{"formula": "SnSiO4 (0 1 0) surface", "sg": "Cmmm", "case": "t_film = 6.4 Å", "xc": "PW91", "electron affinity [eV]": 5.75}
{"formula": "half-Heusler ZnLiP", "case": "Mg substitutional on Li (MgLi), 1 out of 16", "xc": "DFT-PBEsol", "length of lattice vector a [Å]": 5.707, "mean distance between the dopant and its 4 nearest neighbours [Å]": 2.499, "ΔV_atom/V_atom [%]": 1.089}
{"formula": "Zn3MgF8", "sg": "Immm", "xc": "SevenNet-l3i5 (machine-learned potential)", "transverse elastic wave velocity in the polycrystal [km/s]": 2.915, "Θ_D (elastic) [K]": 425.2}
{"formula": "AlIn2Cu3O6", "sg": "C2/m", "case": "neutral O vacancy (VO) (next to 2 Al, 1 Cu and 1 In), supercell of 36 atoms", "xc": "DFT-PBE", "mean outward relaxation of the nearest neighbours around the defect [Å]": -0.053, "maximum atomic displacement in the host lattice [Å]": 0.711}
{"formula": "TiZr3N2 (0 1 0) surface", "sg": "Amm2", "case": "t_film = 11.5 Å", "xc": "DFT-PBE", "surface energy per unit area [J/m2]": 2.15}
{"formula": "Cu2SSe", "sg": "P3m1", "case": "neutral Se vacancy (VSe) (site 1 of 3), supercell size: 36 atoms, reference: pure elements", "xc": "DFT (LDA)", "remark": "doubtful: it includes the strain energy of another functional's geometry", "formation energy [eV]": 2.31}
{"formula": "MoGa2O6", "sg": "P4_2/mnm", "case": "Si substitutional on Ga (SiGa), 1 out of 8", "xc": "PBEsol0", "remark": "doubtful", "theoretical largest energy gap near the Fermi level [eV]": 1.299, "net spin magnetic moment per cell [Bohr magnetons]": 1}
{"formula": "TaYO4", "sg": "P2_1/c", "measured": "TaYO4 (P2/c): volume 12.21 Å³/atom (diffraction)", "xc": "MACE-MPA-0+D3(BJ) (machine-learned potential)", "V/N [Å3/atom]": 12.6}